Calculated properties

- MgCdSSe [P3m1], +3.6% uniaxial strain along [11-20]: GGA-PBE calculated direct band gap 1.632 eV
- K6SbBi [P-6m2]: GGA-PBE density 2.587 g/cc, average nearest-neighbor distance 3.599 angstrom, cell length a 6.179 angstrom, unit-cell edge length c 10.98 angstrom, mean distance between the K site and its first-shell neighbors 3.926 angstrom
- Tl2SnCl6 [Fm-3m], on the lattice of K2SnCl6: r²SCAN (remark: doubtful) harmonic average of the effective mass of holes over crystal directions 1.586 mₑ
- alpha-AgF2 [Pbca], -1% uniaxial strain along [100]: rVV10 mean density of states in a window of roughly ±0.4 eV centred on E_F 0.555 states/eV per atom
- β-zinc pyrovanadate [No. 12]: GGA-PBE atomic volume 13.1 Å³/atom [measured: volume 12.71 Å³/atom (diffraction)]
- Ti₃Cr₂N₅ (titanium chromium nitride) [No. 12], +1.6% (010) biaxial strain: rVV10 magnetic moment 0.40 μB per atom
- CdHgZn₂S₄ (cadmium mercury zinc sulfide) [No. 8], under 3 GPa pressure: vdW-DF atomic volume 23.6 Å³/atom
- GeSi₂ [No. 156]: PW91 harmonic average of the effective mass of holes over crystal directions 0.163 mₑ
- B2 RuAl [Pm-3m], +2% uniaxial strain along [111], other dimensions held: GGA-PBE average nearest-neighbor distance 2.606 angstrom, smallest first-neighbour distance of ruthenium 2.606 angstrom, maximum first-shell bond length around ruthenium 2.653 angstrom
- ordered InSe₀.₅S₀.₅, two-dimensional structure: PET-OMAD-S (machine-learned potential) (remark: without LO-TO splitting) highest optical phonon frequency at Γ 272 1/cm
- simple cubic Bi [Pm-3m]: GGA-PBE mean density of states in a window of roughly ±0.2 eV centred on E_F 0.593 states/eV per atom
- tetragonal magnesium fluoride: HSE03 calculated energy band gap 9.02 eV [measured: band gap 12.0 eV]
- YZn₃C₂ (yttrium zinc carbide) [No. 191]: WC (remark: without LO-TO splitting) highest optical phonon frequency at Γ 404 1/cm
- MoSeTe, sheet: Stillinger-Weber (force field) in-plane ⟨Y_2D⟩ 88.76 N/m
- TiSO₅ [No. 62], under 3 GPa pressure: GGA-PBEsol maximum first-shell bond length around titanium 2.069 angstrom, volume change -2.825 %
- boron nitride [No. 187]: HSE06@PBE calculated direct band gap 5.831 eV [measured: BN (hexagonal (layered), P63/mmc): smallest direct gap 6.42 eV (film, 300 K, photocurrent excitation spectroscopy)]
- NbIr intermetallic [No. 51]: GGA-PBEsol mean density of states in a window of roughly ±0.2 eV centred on E_F 0.984 states/eV per atom, ⟨v_F⟩ 4.170 10⁵ m/s
- Li₈IrO₆ (lithium iridium oxide) [No. 148], under 2.5 GPa pressure: r²SCAN cell length a 5.366 angstrom, unit-cell edge length c 14.79 angstrom, density 4.644 g/cc, average nearest-neighbor distance 1.894 angstrom, average distance from the Ir site to its 6 nearest neighbors 2.057 angstrom [measured: Li8IrO6 (Li8SnO6 type, R-3) at ambient pressure: a = 5.415, c = 15.058 Å]
- Ti₄VCN₄ [No. 160], uniaxial strain ε = +1% along [0001]: GGA-PBE mean density of states in a window of roughly ±0.2 eV centred on E_F 0.475 states/eV per atom, ΔE vs. the undeformed cell 1.194 meV per atom, tension-positive uniaxial stress 4.215 GPa
- ordered Ge₂.₅Si₀.₅N₄ [No. 166], -0.8% (0001) biaxial strain: PBE0@PBE calculated direct band gap 4.130 eV
- trigonal tellurium [No. 152], uniaxial strain ε = -2.25% along [11-20]: GGA-PBE ΔE vs. the undeformed cell 1.485 meV per atom, tension-positive uniaxial stress -0.501 GPa
- W₃TeO₁₂ [No. 38]: GGA-PBE atomic volume 14.3 Å³/atom
- ZnIn₂P₂I₂ [No. 160]: rVV10 mean density of states in a window of roughly ±0.4 eV centred on E_F 0.340 states/eV per atom
- β-silicon nitride, (0001)-plane biaxial strain: +1.5%, cell clamped out of plane: HSE06@PBE calculated energy band gap 5.77 eV [measured: unstrained Si3N4 (amorphous): band gap 5.0 eV (approximate value)]
- WNbS₂Se₂ [No. 187]: GFN1-xTB (tight binding) mean density of states in a window of roughly ±0.2 eV centred on E_F 0.822 states/eV per atom
- wurtzite AlAs [P63mc], on the lattice of GaAs: GGA-PBEsol harmonic average of the effective mass of holes over crystal directions 0.288 mₑ, Voigt–Reuss–Hill shear modulus 38.02 GPa, Hill Young's modulus E_H 97.74 GPa, elastic stiffness constant C11 132.3 GPa, elastic stiffness constant C12 54.31 GPa [measured: unstrained AlAs (F-43m): shear modulus 42.4 GPa, Young's modulus 116 GPa]
- GaAlAsSb [No. 25]: r2SCAN+D3(BJ) atomic volume 25.5 Å³/atom
- AgAl [Cmmm], at 5 GPa: GGA-PBE atomic volume 16.4 Å³/atom [measured: AgAl (R-3m) at ambient pressure: volume 17.18 Å³/atom (diffraction)]
- YLuAl₂O₆ (yttrium lutetium aluminum oxide) [No. 121], under 5 GPa pressure: PET-OMat-S (machine-learned potential) (remark: without LO-TO splitting) highest optical phonon frequency at Γ 807 1/cm
- Ti₂VCN₂ [No. 164]: PET-OMat-S (machine-learned potential) elastic stiffness constant C44 190.9 GPa, ν_H 0.230, longitudinal sound velocity v_l (polycrystalline) 9.681 km/s, polycrystalline transverse sound velocity 5.734 km/s, elastic Debye temperature θ_D 892.9 K
- zinc-blende Sn₀.₅Ge₀.₅: GFN1-xTB (tight binding) (remark: without LO-TO splitting) highest optical phonon frequency at Γ 229 1/cm
- ordered MgS₀.₅Te₀.₅ [No. 156]: GGA-PBE calculated direct band gap 1.492 eV